YRb5O4 [#61] by HSE06 hybrid DFT → theoretical least direct gap 3.18 eV
Zr6C2O [#58], (010) surface plane by r2SCAN meta-GGA → surface energy 2.26 J/m2
AlSr2Li6 [#12] by r2SCAN+rVV10 → volume 26.1 Å³/atom
Ni5Ir [C2/m] by DFT (PBEsol) → volume 11.1 Å³/atom
BaNb2O6 [Fm-3m] by HSE06 hybrid DFT → volume 14.0 Å³/atom [measured: BaNb2O6 (P21/c): volume 13.86 Å³/atom (diffraction)]
MnCo16Ge7O32 [#1] by HSE06 hybrid DFT → formation energy -1.60 eV/atom
SbAs3Te6 [#11], (100) surface plane by r2SCAN+rVV10 → surface energy 0.21 J/m2
MoY2O6 [#15], Mo monovacancy by the study of a defect (r2SCAN, against HSE06's band edges) → defect's formation energy in mid-gap, under the growth that favours it 6.37 eV
C15 Cr2Ti, dilute-limit Ga incorporation by DFT (PBEsol) → heat of solution of Ga -0.11 eV, heat of solution of Ga at saturation 0.76 eV, change of volume by one atom of Ga 3.2 Å³
ZnMoO4 [P2/c], (010) surface by band alignment in G0W0 (on r2SCAN's bands) → ionisation energy by G0W0 8.13 eV, electron affinity by G0W0 at the most stable face 4.50 eV
GdRhAl [Pnma] by r2SCAN meta-GGA → formation energy -0.90 eV/atom
Zr2Sc3Sb3 [#193], (10-12) surface plane by r2SCAN meta-GGA → surface energy 1.22 J/m2
CN [R-3m], (0001) surface, slab: large by the study of adsorption in HSE06+D4 (starting from r2SCAN+rVV10's structures) → adsorption energy of CO by HSE06+D4 -0.30 eV
GaCoMn [#164] by r2SCAN meta-GGA → largest atomic moment 3.54 μB, magnetisation 0.00 T, size of the spin polarisation at Fermi level 0.00 %, lead of parallel spins over the best other order -25 meV per magnetic atom
GaNaCl4 [#19] by r2SCAN+rVV10 → bulk modulus 17 GPa
CuIr2Tb2 [#71], (011) surface plane by r2SCAN meta-GGA → work function 3.95 eV
Sr2SiS4 [P21] by r2SCAN+rVV10 → magnetic moment 0.00 μB/atom
CdZn7P8Se8S16 [C2] by r2SCAN+D4 → shear modulus 17 GPa, Young's modulus 42 GPa
Pt5P2 [#15], (010) surface plane, slab: large by RPBE → adsorption energy of C by RPBE 2.87 eV, adsorption energy of O by RPBE 0.06 eV, adsorption energy of C less that of O by RPBE 2.811 eV
AlZn2CaSi [#107] by r2SCAN meta-GGA → bulk modulus 70 GPa
Al3Fe5B2 [#127], (110) surface plane by RPBE → adsorption energy of N by RPBE -1.49 eV
TaMn2Se6 [#12], (20-1) surface plane by r2SCAN+rVV10 → work function 5.18 eV
GaS2 [#12] by HSE06 hybrid DFT → theoretical band gap 1.61 eV
rock-salt CrN, interstitial He by r2SCAN meta-GGA → binding energy of one added He atom -5.27 eV, volume that one added He atom takes up 6.7 Å³, change of the cell's net moment with one He atom added 0.00 μB
cubic ZnTe by derived from HSE06, and from the study of doping limits (r2SCAN, against HSE06's band edges) → span between the two doping limits 2.44 eV
Al2CuRh [#225], (110) surface plane by PET-MAD, on structures that it relaxed and DFT didn't (remark: on (110), next to Rh) → barrier to splitting gaseous H2 by a learned potential, which relaxed the structures 0.19 eV, transition-state energy for splitting H2 by a learned potential, which relaxed the structures 0.19 eV
Hg2BeTe3 [Cmc21] by r2SCAN+rVV10 → bulk modulus 48 GPa
MgZn2-type CdCu2, (10-10) surface plane by r2SCAN meta-GGA → adsorption energy of S by r2SCAN -1.531 eV
SnPt7Si2 [#139], (001) surface plane, sites: 1 by RPA, on RPBE's structures → adsorption energy of C in the RPA 1.35 eV, adsorption energy of O in the RPA 0.99 eV, adsorption energy of C less that of O in the RPA 0.37 eV
ordered Ge0.25Si0.75 [#115] by r2SCAN+rVV10 → magnetic moment 0.00 μB/atom
Al3Ca3N5 [#2], (001) surface plane, atoms: as cut by r2SCAN meta-GGA → semilocal ionisation energy 5.95 eV, semilocal electron affinity 2.75 eV
V2NaO4 [#15], (100) surface plane by r2SCAN+U → adsorption energy of H on an anion 0.03 eV